Computed values

1. CaCu5-type YCo₅, +0.5% uniaxial strain along [11-20]: GGA-PBEsol volume 13.2 Å³ per atom [experiment: unstrained YCo5 (P6/mmm): volume 13.88 Å³/atom (diffraction)]
2. CaMgCu₂Al₂ (space group P3̄m1): SevenNet-0 (machine-learned potential) lowest optical phonon at the zone centre (negative if imaginary) 88.23 cm⁻¹
3. KB2AsO6 (space group R-3), on the lattice of KB2SbO6: SCAN mean electron mass 1.07 electron masses
4. Hf6SnSi (space group Pm-3): GGA-PBEsol Poisson's ratio (Hill average) 0.323, longitudinal speed of sound in a polycrystal 3.848 km/s, transverse speed of sound in a polycrystal 1.967 km/s, elastic Debye temperature 241.9 K